Computed values

[HSE06] chalcopyrite cadmium tin arsenide (I-42d), (001)-plane biaxial strain: +3%: strain energy = 10.78 meV per atom, half-trace of the in-plane stress tensor (compression negative) = 1.820 GPa
[r2SCAN+rVV10] F2MnS6 (C2/m): mean atomic volume = 18.4 Å^3/atom
[PET-MAD-S 1.6 (machine-learned potential)] AuPt2Sr6 (P-31m), (0001)-plane biaxial strain: -2.4%: strain energy = 6.721 meV per atom, half-trace of the in-plane stress tensor (compression negative) = -1.183 GPa
[HSE06] Zr3NbCN3 (P4/mmm): DOS within ~0.2 eV of EF = 0.291 states/eV per atom, arithmetic mean of the Voigt and Reuss shear moduli = 173.9 GPa, E_VRH = 433.1 GPa, stiffness matrix element C11 = 607.2 GPa, stiffness matrix element C12 = 108.9 GPa, stiffness matrix element C13 = 124.2 GPa
[HSE06] CsIn3 (I-4m2), -1.5% uniaxial strain parallel to [001]: calculated smallest direct gap = 0.433 eV, strain energy = 1.473 meV per atom, σ (uniaxial, tension positive) = -0.832 GPa
[r2SCAN] AuZn (P21/m): compression modulus = 131 GPa [experimental value: AuZn (Pm-3m): bulk modulus 122 GPa (neutron scattering in a pressure cell)]
[PBEsol] clinocervantite (antimony(III,V) oxide): calculated smallest direct gap = 2.287 eV [experimental value: SbO2 (Pna21): band gap 3.26 eV (powder, UV-vis absorption at room temperature)]
[r2SCAN] Cu3Mg2O6Sb (R-3c), (10-10)-plane biaxial strain: -2.4%: strain perpendicular to the (10-10) plane = 1.965 %